DFT results

Task: estimate the r²SCAN result for tetragonal Mo2N (space group I41/amd, no. 141) (+1.6% uniaxial strain along [110]).
Answer: cell volume per atom 12 Å^3/atom
As measured, unstrained Mo2N (I41/amd) has a volume of 11.76 Å³/atom (diffraction).

Q: What does GGA-PBEsol give for tetragonal SiC (space group P-4m2, no. 115) (+1% biaxial strain in the (001) plane)?
A: The cell volume per atom is 11 Å^3/atom.
Experiment gives unstrained SiC (R3m) a volume of 10.35 Å³/atom (diffraction).